Within HSE06 hybrid DFT, Mg2Hg2SSe3 (space group R3m, #160) (-1.5% uniaxial strain along [1-100]) is found to have an a-axis lattice constant of 4.206 Å, a c-axis length of 41.57 Å, a crystal density of 5.561 g/cm³, an average nearest-neighbor distance of 2.562 Å, a minimum first-shell coordination distance d_min of Se of 2.570 Å and a maximum first-shell bond length around selenium of 2.667 Å.
CaBi2TiO6 (space group R3, #146) (at 8 GPa) was studied in HSE06 hybrid DFT, where its a-axis lattice constant equals 5.705 Å, its c-axis length equals 13.85 Å, its crystal density equals 7.682 g/cm³ and its average nearest-neighbor distance equals 2.041 Å.
CdHg3Sn2Si2P8 (space group C2, #5) was studied in r2SCAN meta-GGA, where its a-axis lattice constant equals 8.166 Å, its unit-cell parameter b equals 11.20 Å, its c-axis length equals 8.176 Å, its crystal density equals 5.574 g/cm³, its average nearest-neighbor distance equals 2.345 Å and its angle β between the conventional lattice vectors a and c equals 90.00 °.
Within r2SCAN meta-GGA, K2Li2SrP2 (space group R-3m) (-1% biaxial strain in the (0001) plane) is found to have an a-axis lattice constant of 4.461 Å, a c-axis length of 37.36 Å, a crystal density of 1.869 g/cm³, an average nearest-neighbor distance of 2.862 Å, a minimum first-shell coordination distance d_min of K of 3.262 Å and a maximum first-shell bond length around potassium of 3.266 Å.
Within HSE06 hybrid DFT, Ag4CuCl5 (space group R3m, #160) is found to have an a-axis lattice constant of 4.122 Å, a c-axis length of 52.69 Å, a crystal density of 4.319 g/cm³, an average nearest-neighbor distance of 2.519 Å, a minimum first-shell coordination distance d_min of Cl of 2.346 Å and a maximum first-shell bond length around chlorine of 2.613 Å.
Within r²SCAN+D3(BJ), gray arsenic (space group R-3m, #166) is found to have an a-axis lattice constant of 3.754 Å, a crystal density of 5.742 g/cm³, an average nearest-neighbor distance of 2.513 Å, a minimum first-shell coordination distance d_min of As of 2.513 Å and a maximum first-shell bond length around arsenic of 2.513 Å. Experiment gives it a = 3.76, c = 10.555 Å (powder, 298 K) and a density of 5720 kg/m³, or 5.72 g/cm³ (gray, rhombohedral, 293 K).
IrSi (space group P21/c) (+2.4% biaxial strain in the (001) plane) was studied in r2SCAN meta-GGA, where its a-axis lattice constant equals 4.715 Å, its unit-cell parameter b equals 4.646 Å, its c-axis length equals 5.688 Å, its crystal density equals 12.98 g/cm³, its average nearest-neighbor distance equals 2.401 Å and its minimum first-shell coordination distance d_min of Ir equals 2.401 Å. Experiment gives unstrained IrSi (MnP type, Pnma) a density of 13.067 g/cm³ (X-ray density).
Pb3Te2Br2 (space group C2/m) (-0.75% biaxial strain in the (001) plane) was studied in r2SCAN meta-GGA, where its a-axis lattice constant equals 15.06 Å, its unit-cell parameter b equals 4.545 Å, its c-axis length equals 7.977 Å, its crystal density equals 6.497 g/cm³, its average nearest-neighbor distance equals 3.084 Å and its minimum first-shell coordination distance d_min of Pb equals 3.046 Å.
Within HSE06 hybrid DFT, NaBrF2 (space group R-3m, #166) (-3.6% biaxial strain in the (0001) plane) is found to have an a-axis lattice constant of 3.651 Å, a c-axis length of 18.21 Å, a crystal density of 3.338 g/cm³, an average nearest-neighbor distance of 2.073 Å, a minimum first-shell coordination distance d_min of Na of 2.359 Å and a maximum first-shell bond length around sodium of 2.359 Å.
Within DFT (PBEsol), MnFe2CoNi (space group Fmm2) (+2% uniaxial strain along [010]) is found to have an a-axis lattice constant of 2.775 Å, a unit-cell parameter b of 3.941 Å, a c-axis length of 19.64 Å, a crystal density of 8.792 g/cm³, an average nearest-neighbor distance of 2.400 Å and a minimum first-shell coordination distance d_min of Fe of 2.396 Å.
Within r2SCAN meta-GGA, CuCPS (space group R3m, #160) (R3m order with 40% unlike pairs) is found to have an a-axis lattice constant of 3.866 Å, a c-axis length of 18.17 Å, a crystal density of 2.936 g/cm³ and an average nearest-neighbor distance of 1.735 Å.
Ru3PtAl4 (space group R-3m, #166) (+1.5% biaxial strain in the (0001) plane) was studied in r2SCAN meta-GGA, where its a-axis lattice constant equals 4.291 Å, its c-axis length equals 20.54 Å, its crystal density equals 9.220 g/cm³, its average nearest-neighbor distance equals 2.549 Å, its minimum first-shell coordination distance d_min of Ru equals 2.507 Å and its maximum first-shell bond length around ruthenium equals 3.043 Å.